Calculated properties

Within HSE06@PBE, orthorhombic GeSi2O6 in C222 (-0.5% biaxial strain in the (001) plane) is found to have a calculated smallest direct gap of 6.452 eV. Within PBE, tetragonal HgSnSeTe in P4/mmm is found to have a density of states within about 0.2 eV of the Fermi level of 0.343 states/eV per atom and a mean Fermi velocity of 7.071 10⁵ m/s. Within r²SCAN, tetragonal NbWC in P4/nmm is found to have a volume of 13 Å³/atom. orthorhombic Ag6ZnSi in Pmm2 was studied in r²SCAN, where its calculated band gap equals 0.0 eV. cubic Li2CuGe in F-43m was studied in PBE+D3, where its density of states within about 0.2 eV of the Fermi level equals 0.252 states/eV per atom, its mean Fermi velocity equals 9.484 10⁵ m/s, its Drude plasma energy (mean over directions) equals 6.982 eV and its resistivity times mean free path, ρλ (mean over directions) equals 9.802 10⁻¹⁶ Ω m². orthorhombic Na6Cl5I in Cmmm (+1.5% biaxial strain in the (001) plane, other dimensions held) was studied in PBE, where its electron effective mass equals 0.37 m_e. tetragonal BaHfS3 in P4mm was studied in PBE, where its formation energy equals -1.8 eV/atom. monoclinic Pb3ZrTi2O9 in Pm was studied in PBEsol (remark: doubtful), where its hole mass (harmonic mean over directions) equals 0.507 m_e. Within vdW-DF-cx, rhombohedral CdHgSSe in R3m is found to have a volume of 27 Å³/atom. Within PW91, cubic MgZnGa4O8 in F-43m is found to have a volume of 11 Å³/atom. Within r²SCAN, HfTiCSi in R3m (+3% biaxial strain in the (0001) plane) is found to have a density of states within about 0.2 eV of the Fermi level of 0.435 states/eV per atom, a mean Fermi velocity of 4.760 10⁵ m/s and a mean in-plane stress, positive in tension of 6.919 GPa. Within RPBE, B2 NiSi in Pm-3m is found to have a volume of 12 Å³/atom. Experiment gives NiSi (Pnma) a volume of 12.15 Å³/atom (diffraction). rhombohedral SnGe4SiN8 in R3m was studied in PBEsol, where its lattice constant a equals 5.876 Å, its lattice constant c equals 14.34 Å, its density equals 6.380 g/cm³ and its mean distance to the nearest neighbour equals 1.929 Å. ScI3 in P-31m was studied in LDA, where its calculated smallest direct gap equals 1.956 eV. orthorhombic Ag2Te in Cmce was studied in r²SCAN, where its density of states within about 0.2 eV of the Fermi level equals 0.072 states/eV per atom, its shear modulus (Hill average) equals 12.27 GPa, its Young's modulus (Hill average) equals 34.44 GPa, its energy relative to the P21/c structure equals 40.79 meV/atom, its Poisson's ratio (Hill average) equals 0.404 and its longitudinal speed of sound in a polycrystal equals 3.092 km/s. tetragonal NbO2 in I4_1/amd (at 6 GPa) was studied in PBE, where its lattice constant a equals 4.009 Å, its lattice constant c equals 8.695 Å, its density equals 5.938 g/cm³, its mean distance to the nearest neighbour equals 2.005 Å, its shortest distance from Nb to its first shell of neighbours equals 2.005 Å and its longest distance from Nb to its first shell of neighbours equals 2.146 Å. Experimentally, NbO2 (I41/a) at ambient pressure has a density of 5.9 g/cm³ (X-ray). AlInN2 in R-3m was studied in SevenNet-l3i5 (machine-learned potential), where its formation energy equals -0.3 eV/atom. Within PBE, triclinic Li2BiPF12 in P-1 (on the lattice of Li2BiAsF12) is found to have a mean distance to the nearest neighbour of 1.856 Å and a mean distance from the P site to its 6 nearest neighbours of 1.642 Å. monoclinic In2SeS in Cm was studied in PBE+D3(BJ), where its density equals 5.106 g/cm³ and its mean distance to the nearest neighbour equals 2.598 Å. delafossite CuAlO2 in R-3m was studied in PBE (remark: doubtful), where its hole mass (harmonic mean over directions) equals 2.634 m_e. When CuAlO2 (R-3m) is measured, the hole mass is 0.6 m_e (delafossite 3R, single crystal, in the basal plane, 300 K, ARPES). trigonal Ba2MgBr6 in P-3m1 was studied in AM05, where its hole mass (harmonic mean over directions) equals 3.594 m_e. Within LDA, KRbSn2O3 in R-3m (-0.8% biaxial strain in the (0001) plane) (remark: without LO-TO splitting) is found to have a highest zone-center phonon of 732 cm-1. orthorhombic ThReB4 in Cmmm was studied in r²SCAN, where its density of states within about 0.4 eV of the Fermi level equals 0.230 states/eV per atom. trigonal HgZnTe2 in P3m1 was studied in PBE, where its lowest optical phonon at the zone centre (negative if imaginary) equals 24.25 cm⁻¹.